First-principles data

* tetragonal CuZrSc4 (P4/mmm, #123): DFT (r2SCAN) real part of the dielectric constant at a wavelength of 633 nm -5.3, imaginary part of the relative permittivity at 633 nm 12
* tetragonal Ta2YSi2 (I4/mmm, #139): DFT (r2SCAN) mean net atomic charge of Y from Bader analysis 1.70 e, mean net atomic charge of Ta from Bader analysis 0.51 e, mean net atomic charge of Si from Bader analysis -1.37 e
* monoclinic W2NdRbO8 (C2/c, #15): DFT (r2SCAN) electric field gradient (EFG) Vzz at rubidium nuclei 2.11 ×10²¹ V/m², Rb quadrupolar asymmetry parameter ηQ 0.56, unsigned quadrupole coupling constant (QCC) of Rb 6.82 MHz, highest Rb NQR frequency 3.59 MHz, electric field gradient (EFG) Vzz at tungsten nuclei 32.3 ×10²¹ V/m², W quadrupolar asymmetry parameter ηQ 0.72
* NiAs-type SnIr: DFT (r2SCAN) real part of the dielectric constant at a wavelength of 633 nm -8.5, imaginary part of the relative permittivity at 633 nm 17
* CaNi2Ge (P63/mmc): DFT (r2SCAN) CIE L* 72, a* coordinate in CIELAB color space 7, b* -5, colour coordinate C* (CIELAB) 9
* monoclinic AuAg5Mg4 (C2/m, #12): DFT (r2SCAN) real part of the dielectric constant at a wavelength of 633 nm -14, imaginary part of the relative permittivity at 633 nm 11
* tetragonal Ga12NiLa2 (P4/nbm, #125): DFT (r2SCAN) avg. Bader vol. (La) 22.6 Å³, avg. Bader vol. (Ni) 14.7 Å³, avg. Bader vol. (Ga) 18.7 Å³
* tetragonal MnYbSb2 (P4/nmm, #129): DFT (r2SCAN) largest sphere-integrated spin magnetic moment 4.05 μ_B; vs experimental value: MnYbSb2 (orthorhombic Pnma): ordered moment = 3.17 μB (single crystal, for Mn, single-crystal neutron diffraction)